DFT results

Ta4WRu3 (P4/mmm) by r²SCAN+SOC => volume 16 Å³/atom
ZnCd5Se2Te4 (P3m1, no. 156) by DFT-PBEsol => mean electron effective mass 0.05 m_e
V2CoIrNi2Si6 (Pm, no. 6), SL with (m, n) = (1, 1) by DFT-r2SCAN (remark: doubtful: the gap is so narrow that the bands may be inverted) => hole mass (harmonic mean over directions) 1.518 m_e
HfVSe2S2 (P3m1), 4 + 4 superlattice by HSE06+D3(BJ) => calculated band gap 0.0 eV
RbAgCdSe2 (I-4m2, no. 119) by DFT-r2SCAN => formation energy -0.8 eV/atom
ordered Mg0.5Zn0.5O (P3m1, no. 156), SL with (m, n) = (2, 2) by DFT-HSE06 => bulk modulus 135 GPa
Ag4Si2TeSSe4 (Cm, no. 8), SL with (m, n) = (1, 1) by mBEEF (remark: doubtful: it includes the strain energy of another functional's geometry) => formation energy -0.3 eV/atom
BiInP2 (R3m, no. 160) by DFT-PBEsol => volume 22 Å³/atom
Ni3HgAlGa (Pmmm), 2 + 2 superlattice by DFT-PBEsol => volume 13 Å³/atom
WO3 (P63) by DFT-PBEsol => volume 12 Å³/atom; vs observed: WO3 (P21/c): volume = 13.24 Å³/atom (diffraction)
RbKNb2O6 (Amm2, no. 38), SL with (m, n) = (1, 1) by SevenNet-l3i5 (machine-learned potential) => bulk modulus 93 GPa
CuRuAl2 (P4/mmm), 4 + 4 superlattice by DFT (LDA) => density of states within about 0.4 eV of the Fermi level 0.449 states/eV per atom